Task: estimate the revTPSS result for MoC (space group P63/mmc).
Answer: N(E) within ~0.2 eV of E$_{F}$ 0.348 states/eV per atom

Q: What does DFT-PBEsol give for trigonal Sn$_{3}$SSe$_{2}$ (space group P$\bar{3}$m1, no. 164) (at a pressure of 3 GPa)?
A: The a-axis length is 4.091 Å, the length of lattice vector c is 9.995 Å, the theoretical density is 6.261 g/cm3 and the average nearest-neighbor distance is 2.876 Å.

Q: What does PBE+D3 give for MgZnCl4 (space group Cmmm)?
A: The formation energy from the elements is -1.50 eV atom⁻¹.

Task: estimate the SevenNet-0 (machine-learned potential) result for monoclinic WMoO$_{6}$ (space group P2$_{1}$/m, no. 11) ((001) in-plane biaxial strain of -1%).
Answer: E(ε) − E(0) 1.903 meV atom⁻¹ and average in-plane stress (tensile positive) -2.145 GPa

Q: What does DFT-r2SCAN give for RbK2Mn2F7 (space group I4/mmm)?
A: The largest local magnetic moment (spin contribution) is 4.590 μ_B.

Q: What does DFT-r2SCAN give for trigonal Mg$_{3}$Sb$_{2}$ (space group P$\bar{3}$m1, no. 164) ((11$\bar{2}$0) in-plane biaxial strain of -0.5%)?
A: The a-axis length is 4.554 Å, the length of lattice vector c is 7.208 Å, the theoretical density is 4.040 g/cm3, the average nearest-neighbor distance is 2.872 Å, the min. Sb–1NN distance is 2.816 Å and the longest Sb–X distance (X = first-shell neighbor) is 3.112 Å.
As measured, unstrained Mg3Sb2 (trigonal A-type La2O3 structure, P-3m1) has a = 4.573, c = 7.229 Å (298 K). As measured, unstrained Mg3Sb2 (α, P-3m1) has a density of 4.088 g/cm³.

Q: What does PW91 give for wurtzite InN (space group P63mc)?
A: The atomic volume is 16.0 A^3/atom.
Measurements on it find a volume of 15.39 Å³/atom (diffraction).

Q: What does DFT-r2SCAN give for SrSnO3 (space group Imma)?
A: The calculated E$_{g}$ is 2.56 eV.
Experiment gives SrSnO3 (orthorhombic, Pnma) an optical gap of 3.88 eV (powder, UV-Vis reflectance).

Q: What does BLYP give for cubic perovskite caesium cadmium fluoride (space group Pm-3m, cubic) (remark: without LO-TO splitting)?
A: The maximum zone-center phonon frequency (no LO-TO splitting) is 337 cm-1.

Task: estimate the DFT-r2SCAN result for monoclinic Li$_{3}$Ag$_{5}$O$_{4}$ (space group C2/m, no. 12) (in the In$_{3}$Ag$_{5}$O$_{4}$ lattice).
Answer: calculated direct band gap 0.909 eV

Task: estimate the DFT-PBE result for Sc2PbZrO6 (space group Pmn21) (+1.5% uniaxial strain along [100]).
Answer: atomic volume 12.9 A^3/atom

Q: What does DFT-HSE06 give for a nanosheet of SnGeTe$_{2}$ (+1% equibiaxial in-plane strain)?
A: The calculated E$_{g}$ is 1.11 eV.

Task: estimate the rev-vdW-DF2 result for trigonal In$_{2}$AlB$_{3}$N$_{6}$ (space group P3m1, no. 156).
Answer: atomic volume 10.9 A^3/atom

Q: What does PET-MAD-S 1.6 (machine-learned potential) give for W2Ta2Ge3Si5 (space group Pm)?
A: The formation energy from the elements is -0.18 eV atom⁻¹.

Task: estimate the DFT-PBEsol result for trigonal In$_{2}$GaSbN$_{4}$ (space group P3m1, no. 156).
Answer: N(E) within ~0.2 eV of E$_{F}$ 0.228 states/eV per atom

Q: What does DFT (LDA) give for trigonal MnFePt (space group P3m1, no. 156) (in the MnFeNi lattice)?
A: The N(E) within ~0.2 eV of E$_{F}$ is 1.071 states/eV per atom and the mean carrier speed at the Fermi energy is 3.744 10⁵ m/s.